DFT results

Q: What does HSEsol give for niningerite (MgS)?
A: The elastic constant C33 is 159 GPa, the elastic constant C44 is 58.6 GPa and the elastic constant C66 is 58.6 GPa.

As measured, YbCl2 (Pbca) has a = 6.7, b = 13.18, c = 6.96 Å (diffraction, on the paper's own axes).
Q: What does BLYP give for YbCl2 (No. 61)?
A: The lattice constant a is 6.881 Å, the lattice constant b is 13.555 Å and the lattice constant c is 7.063 Å.

Q: What does vdW-DF2 give for LuNi2B2C (No. 139)?
A: The net moment is 0.00 μB per atom.

In the lab, GdB6 (Pm-3m) shows a bulk modulus of 190 GPa (single crystal, 298 K, X-ray compression).
Q: What does r2SCAN+D4 give for GdB6 (No. 221)?
A: The bulk modulus is 182 GPa.

Q: What does r2SCAN+D3 give for Bi4GeTe7 (No. 164)?
A: The volume is 33.5 Å³ per atom.

Task: estimate the rev-vdW-DF2 result for zero-dimensional perovskite Cs4PbBr6 (No. 167).
Answer: energy of formation -1.63 eV per atom

Experimentally, Ba2TiO4 (P21/c) has a volume of 17.61 Å³/atom (diffraction).
Q: What does r2SCAN+D4 give for monoclinic Ba2TiO4?
A: The volume is 17.6 Å³ per atom.

In experiments on CsPbI3 (Pnma), a = 10.45, b = 4.796, c = 17.76 Å (single crystal, 295 K, single-crystal X-ray diffraction, on the paper's own axes).
Q: What does revPBE+D3 give for gamma-CsPbI3?
A: The lattice constant a is 8.951 Å, the lattice constant b is 12.556 Å and the lattice constant c is 8.517 Å.

Q: What does HSE06+D3 give for ZrGeTe4 (No. 36)?
A: The energy of formation is -0.63 eV per atom.

In experiments on HfMn2 (P63/mmc), the volume is 14.79 Å³/atom (diffraction).
Task: estimate the BEEF-vdW result for C14 HfMn2 (P63/mmc).
Answer: volume 14.5 Å³ per atom

As measured, AlP (F-43m) has a zone-centre TO phonon of 440 cm⁻¹ (300 K).
Q: What does DFT (PBE) give for zinc-blende AlP?
A: The TO phonon at Γ is 427 cm⁻¹.

Task: estimate the revPBE result for KEuGeS4 (No. 4).
Answer: net moment 0.86 μB per atom

As measured, BaV2O5(SeO3) (Pnma) has a volume of 14.02 Å³/atom (296 K, diffraction).
Task: estimate the vdW-DF3-opt2 result for BaV2O5(SeO3) (No. 62).
Answer: volume 13.9 Å³ per atom

Task: estimate the OFR2 result for CdCr2S4 thiospinel.
Answer: energy of formation -0.86 eV per atom

When ZrRh3 (Pm-3m) is measured, a = 3.887 Å (Cu3Au-type, rhodium-rich end of homogeneity range).
Q: What does B3LYP give for L12 ZrRh3 (Pm-3m)?
A: The lattice constant a is 3.970 Å.

Task: estimate the r2SCAN+D3 result for K2Mg(CO3)2 (R-3m).
Answer: isotropic shear modulus 27.4 GPa, isotropic Young's modulus 72.4 GPa, isotropic Poisson's ratio 0.324, elastic constant C11 189 GPa, elastic constant C12 57.7 GPa and elastic constant C13 34.7 GPa

Experimentally, BiB3O6 (C2) has a volume of 11.13 Å³/atom (diffraction).
Q: What does r2SCAN+D3 give for alpha-BiB3O6?
A: The volume is 11.0 Å³ per atom.

Q: What does revPBE+D3 give for GdScO3 (No. 62)?
A: The spin moment of Gd is 6.78 μB.

Experimentally, CaWO4 (I41/a) has a = 5.239, c = 11.378 Å (scheelite, single crystal).
Q: What does r2SCAN+D3 give for scheelite CaWO4?
A: The lattice constant a is 5.221 Å and the lattice constant c is 11.277 Å.

Task: estimate the PBE+U result for AgVO2(IO3)2 (No. 56).
Answer: lattice constant a 10.790 Å, lattice constant b 19.034 Å and lattice constant c 14.158 Å

Experiment gives Cu2CdGeS4 (Pmn21) a volume of 19.85 Å³/atom (diffraction).
Q: What does DFT (r2SCAN) give for wurtzstannite Cu2CdGeS4?
A: The volume is 19.9 Å³ per atom.

Task: estimate the vdW-DF-cx result for corundum-type Mg4Ta2O9 (No. 165).
Answer: energy of formation -2.95 eV per atom

Q: What does SCAN give for defect chalcopyrite ZnIn2Te4?
A: The energy of formation is -0.42 eV per atom.

As measured, NaBr (Fm-3m) has a volume of 26.64 Å³/atom (diffraction).
Task: estimate the AM05 result for rock-salt NaBr.
Answer: volume 27.2 Å³ per atom